Computed values

Y2CuO4 in Cmce by GGA-PBEsol -> net moment 0.00 μB/atom
orthorhombic B₄FeYb in Cmmm, no. 65 by r²SCAN -> net moment 0.00 μB/atom
tetragonal Cl₄Cs₂F₂Mn in I4/mmm, no. 139 by r2SCAN+rVV10 -> net moment 0.00 μB/atom
Cs2PbF6 in Fm-3m by r2SCANh -> energy of formation -2.63 eV/atom
rhombohedral Gd₄N₂O₂Se in R3̄m, no. 166 by r²SCAN -> net moment 0.00 μB/atom
Ba2HfSnO6 in Fm-3m by r²SCAN -> density 7.75 g/cm³, energy above competing phases -8 meV/atom, cohesive energy 6.15 eV/atom
monoclinic K₅Ni₂O₆ in Cm, no. 8 by HSE -> band gap by HSE06 1.18 eV
tetragonal vanadyl molybdate in P4/n, no. 85 by r2SCAN+U+rVV10 -> volume 12.7 Å³/atom; vs experimental value: volume 13.30 Å³/atom (diffraction)